| formula | symmetry | system | theory | result | expt. |
|---|---|---|---|---|---|
| MgFeCl4 | Fdd2 | - | r2SCAN+U | density 2.86 g/cm³; energy above competing phases 27 meV/atom | - |
| Ta4NiSi | P4/mcc | - | DFT-r2SCAN | energy of formation -0.4 eV per atom | - |
| SbCl5 | P63/mmc | - | PBE+D3 | volume 32 Å³ per atom | volume 32.43 Å³/atom (diffraction) |
| LiSr2Mg2N3 | R-3m | - | r2SCAN+rVV10 | volume 16 Å³ per atom | - |
| Cs3V2Br9 | P63/mmc | u: 7.3, double counting: following, kelvin: 600 | PBEsol+DMFT at 600 K with U = 7.3 eV | magnetic ions' share of the states at the poorer edge of the gap by DMFT, taken as 0 if there is no gap or a wide band sets it 77 % | - |
| Cs2AgCrI6 | R-3m | - | r2SCAN+rVV10 | volume 38 Å³ per atom | - |
| RbAuSe2 | P2/m | - | r2SCAN+rVV10 | density 6.23 g/cm³; energy above competing phases 16 meV/atom; cohesive energy 3.19 eV/atom | - |
| CrZrF6 | P-1 | - | r2SCAN+rVV10 | volume 14 Å³ per atom | - |
| α-TeO2 | P41212 | - | r2SCAN+U+rVV10 | net moment 0.0 μB per atom | - |
| TlFeO3 | P63/mmc | - | DFT-HSE06 | calculated band gap 1.8 eV | - |
| RbTiF4 | P4/mbm | - | r2SCAN+U | net moment 0.0 μB per atom | - |
| Rh3Te4 | R-3m | - | r2SCAN+rVV10 | density 8.61 g/cm³; energy above competing phases 56 meV/atom; cohesive energy 4.31 eV/atom; states at Fermi level 0.52 per eV per atom | - |
| MgZn2P2 | I41/acd | - | HSEsol | calculated band gap 1.8 eV | - |
| imiterite (Ag2HgS2) | P21/c | - | r2SCAN+rVV10 | energy of formation -0.2 eV per atom | - |
| CsSnICl2 | Cm | - | DFT-HSE06 | calculated band gap 1.8 eV | - |
| TeClF5 | P-1 | - | r2SCAN+D4 | density 3.50 g/cm³ | - |
| K4Au7Ge2 | R-3m | - | DFT-PBE | calculated band gap 0.0 eV | - |
| BaBiO2I | Cmcm | - | DFT-HSE06 | energy of formation -1.9 eV per atom | - |
| Ge2HF7 | R3m | - | rev-vdW-DF2 | energy of formation -2.1 eV per atom | - |
| ZrVC | P4/nmm | - | DFT-PBE | energy of formation -0.5 eV per atom | - |
| CoMoCl6 | C2 | - | r2SCAN+U | energy of formation -1.1 eV per atom | - |
| TiFeH6 | R-3 | - | DFT-PBE | density 3.92 g/cm³; energy above competing phases 265 meV/atom; cohesive energy 2.90 eV/atom | - |
| InN3 | R-3m | - | DFT-r2SCAN | volume 20 Å³ per atom | - |
| NaNiTiF7 | Imma | - | DFT-r2SCAN | net moment 0.0 μB per atom | - |
| CsCr5Se8 | C2/m | transition: Curie | PBE force theorem, mean field | mean-field Curie temperature by the force theorem 353 K | - |
| CsCoP | P4/nmm | - | DFT-r2SCAN | energy of formation -0.5 eV per atom | - |
| Cd2Al2Te5 | Imm2 | - | DFT-HSE06 | calculated least direct gap 1.35 eV | - |
| Np3Ru4In5 | P4/mmm | - | DFT-PBE | volume 21 Å³ per atom | - |
| Hf3Mo2N3 | I4/mmm | no spin | DFT-r2SCAN | bulk modulus 274 GPa | - |
| (C4H8O2)(Br2) | C2/m | - | r2SCAN+D4 | net moment 0.0 μB per atom | - |
| Sr2HgF6 | Immm | - | DFT-r2SCAN | density 5.82 g/cm³; energy above competing phases 7 meV/atom; cohesive energy 4.39 eV/atom | - |
| K2AgCeBr6 | Fm-3m | - | DFT-r2SCAN | energy of formation -1.7 eV per atom | - |